First-principles data

Calculations on NiAs-type BeTe [P63/mmc] with GFN1-xTB (tight binding) yield an energy relative to the zinc blende structure of 828.4 meV/atom. Calculations on tetragonal Mg8Sr3Er [P-4m2] with HSE06 yield a spin polarisation near the Fermi level of -22.06 % and a largest spin moment on one atom of 2.216 μB. Calculations on tetragonal SnCGe2 [P-4m2] (same cell size and shape as SnSiGe2) with PBEsol yield a density of states within about 0.2 eV of the Fermi level of 0.498 states/eV per atom. With HSE06, we obtain for CaFeOS [P21] (-1.2% biaxial strain in the (100) plane) a calculated band gap of 3.06 eV. Measurements on unstrained CaFeOS (polar hexagonal layered, CaZnOS type, P63mc) find a band gap of 1.43 eV (powder, diffuse reflectance UV-visible spectroscopy). Calculations on BeCu2Cl4 [I-42m] with HSE06 yield a lowest optical phonon at the zone centre (negative if imaginary) of 58.80 cm⁻¹. Calculations on monoclinic ZrTiSi2 [P2_1/m] with r2SCAN+rVV10 yield a density of states within about 0.2 eV of the Fermi level of 0.277 states/eV per atom and an energy relative to the Pmn21 structure of 17.48 meV/atom. With PBEsol, we obtain for orthorhombic Y2Ru2Zn [Immm] a volume of 19.3 Å³/atom. With OFR2, we obtain for tetragonal ScRuZn2 [I4/mmm] a density of states within about 0.2 eV of the Fermi level of 0.365 states/eV per atom and a mean Fermi velocity of 6.054 10⁵ m/s. Calculations on monoclinic Ga2AlN2As [Cm] with r2SCAN yield a lowest optical phonon at the zone centre (negative if imaginary) of 110.7 cm⁻¹. Calculations on RbKAu2SeS [Amm2] with HSE06 yield a calculated band gap of 2.84 eV. Calculations on HfRuIrTl [F-43m] (on the lattice of HfRuIrAl) with mBEEF yield a calculated band gap of 0.00 eV. Calculations on L12 Pd3Sn [Pm-3m] with PBEsol+DMFT yield a largest lasting moment of a d shell in the paramagnet of 0.005 μB, a largest instantaneous moment of a d shell of 0.673 μB and a mass enhancement of the quasiparticles of 1.027. Calculations on cubic HfIn3N4 [Pm-3m] (-0.8% biaxial strain parallel to (110)) with r2SCAN yield a lowest optical phonon at the zone centre (negative if imaginary) of 106.9 cm⁻¹. With r2SCAN+D3(BJ)-ATM+SOC, we obtain for hexagonal Ti2ZnAl3 [P6_3/mmc] (same cell size and shape as Sc2ZnAl3) a density of states within about 0.4 eV of the Fermi level of 0.654 states/eV per atom. With AM05, we obtain for cubic MgTe (magnesium telluride) [Fm-3m] (at 1 GPa) a calculated smallest direct gap of 2.240 eV. In the lab, MgTe (F-43m) at ambient pressure shows a band gap of 3.5 eV (quoted in the Experimental column of Table 1). With rigid-ion Morse (force field), we obtain for orthorhombic Mg3ZnO4 [Pmmm] (-1.2% biaxial strain parallel to (001)) an energy relative to the unstrained cell of 3.026 meV/atom and a mean in-plane stress, positive in tension of -4.365 GPa.